First-principles data

formula & space group & system & observed & theory & remark & result \\
\hline
YCuBC & P4/nmm & (100) surface, 3.5 Å film & - & SevenNet-0 (machine-learned potential) & - & surface energy 1.50 J/m² \\
MoNb5 (110) & P4/mmm & t_film = 6.9 Å & - & DFT-HSE06 & - & density of states within about 0.2 eV of the Fermi level 0.802 states/eV per atom \\
ZnBa2 (110) & I4/mmm & t_film = 14.3 Å & - & DFT-r2SCAN & - & surface energy 0.41 J/m² \\
Bi4Hf4Cd3Mg & Amm2 & - & - & EV93 & - & calculated band gap 0.00 eV \\
Gd4Sb3 & I-43d & Zr substituting for Gd, 1 in 16 & - & DFT-HSE06 & - & substitution energy 1.30 eV \\
CuSr2O3 & Immm & Cd_Sr center, site fraction 1/10 & - & DFT-HSE06 & doubtful: it includes the strain energy of another functional's geometry & substitution energy 4.14 eV \\
YCaAsS & R3m & - & - & DFT-HSE06 & - & volume 24.2 Å³ per atom \\
ordered Ge0.625Si0.375 & Pm & Mn_Si center (site 2 of 3), site fraction 1/24 & - & HSEsol & doubtful & net spin moment of the cell 3 μB \\
AgPd4 (001) & Immm & t_film = 13.8 Å & - & N12 & - & work function 4.70 eV \\
Hg3BeTe4 (100) & I-42m & t_film = 15.7 Å & - & LAK & doubtful: it includes the strain energy of another functional's geometry & surface energy 0.34 J/m² \\
BiBa4I5 & Immm & V_Ba (q = 0) center (7-fold site), 30-atom cell, μi = μi(pure element) & - & SevenNet-0+D3(BJ) (machine-learned potential) & - & formation energy 3.04 eV \\
NiCo2Rb2S4 & Fmmm & Fe_Ni center, site fraction 1/4 & - & r2SCAN+rVV10 & - & calculated widest gap near the Fermi level 0.500 eV; calculated gap between filled and empty levels 0.500 eV \\
B2 CuPd & Pm-3m & Ag_Pd center, site fraction 1/16 & - & vdW-DF2 & - & density of states within about 0.4 eV of the Fermi level 0.809 states/eV per atom \\
AuBaGe & P213 & Al_Ge center, site fraction 1/8 & - & DFT-PBEsol & - & substitution energy 0.21 eV \\
GaAlPt3Ag & Pmc21 & - & - & DFT-r2SCAN & - & mean distance from Pt to its 12 nearest neighbours 2.808 Å \\
GaAlIn3SbAs4 & Cm & - & - & DFT-HSE06 & doubtful: it includes the strain energy of another functional's geometry & energy of mixing from In3Ga2SbAs4 and In3Al2SbAs4 in the Cm structure -2.868 meV/atom \\
Sn4Rh3 & P-1 & - & - & DFT-r2SCAN & - & density of states within about 0.4 eV of the Fermi level 0.482 states/eV per atom \\
BiSb3Te6 & P21/m & - & BiSb3Te6 (alloy, R-3m): band gap 0.17 eV (FTIR absorption edge) & DFT-HSE06 & - & calculated band gap 0.54 eV \\
YAu & - & (100) film, about 11 Å thick & - & DFT-r2SCAN & - & density of states within about 0.2 eV of the Fermi level 0.687 states/eV per atom \\
RhSeI & P21/m & - & - & SevenNet-0+D3(BJ) (machine-learned potential) & doubtful: it relaxed to a cell whose proportions differ from the given one's by over 8%; without LO-TO splitting & highest zone-center phonon 208 cm⁻¹ \\
In2Sc6O & Fm-3m & - & - & DFT-PBEsol & - & density of states within about 0.4 eV of the Fermi level 1.015 states/eV per atom \\
ZnMg5 & R32 & V_Mg (q = 0) center (next to 10 Mg and 2 Zn), zinc-rich, 48 atoms/cell & - & DFT-r2SCAN & - & formation energy 0.86 eV \\
NiPt4Ba2Ge3 & P-4m2 & V_Pt (q = 0) center (site 1 of 3), simulation box of 30 atoms & - & DFT-r2SCAN & - & density of states within about 0.4 eV of the Fermi level 0.751 states/eV per atom \\
Cd3ZnS3Se & Cm & (010) surface, 10.2 Å film & - & DFT-HSE06 & - & surface energy 0.31 J/m² \\
CaPdO3 & Cmcm & neutral O vacancy (4-fold site), 30-atom cell & - & GW (G₀W₀@r2SCAN) & - & calculated widest gap near the Fermi level 0.554 eV; calculated gap between filled and empty levels 0.554 eV \\
Al5NiCo4 (110) & P4/mmm & t_film = 4.0 Å & - & DFT (LDA) & - & density of states within about 0.2 eV of the Fermi level 1.187 states/eV per atom \\
Ba2UCu2Se5 & C2/m & - & - & TASK & - & largest spin moment on one atom 2.262 μB \\
monoclinic Y2O3 & C2/m & Ba substituting for Y (site 2 of 3), 1 in 12 & - & DFT-HSE06 & - & substitution energy 5.74 eV \\
MgSr3P & Pm-3m & Mg_Sr (q = 0) center, simulation box of 40 atoms & - & HISS & - & density of states within about 0.4 eV of the Fermi level 0.671 states/eV per atom \\
Nb3Te2 & I4/mmm & - & - & vdW-DF-cx & - & density of states within about 0.4 eV of the Fermi level 0.559 states/eV per atom \\
CoRuBaO5 & C2/c & - & - & DFT-PBEsol & doubtful: the moment doesn't fit the electron count, so bands are partly filled on this k-mesh & density of states within about 0.4 eV of the Fermi level 0.540 states/eV per atom; spin polarisation near the Fermi level -19.77 %; largest spin moment on one atom 2.175 μB \\
ZnCd5S2Te4 & Pm & Zn_i (q = 0) center, 24-atom cell, μi = μi(pure element) & - & PET-OMAD-S (machine-learned potential) & - & formation energy 1.66 eV \\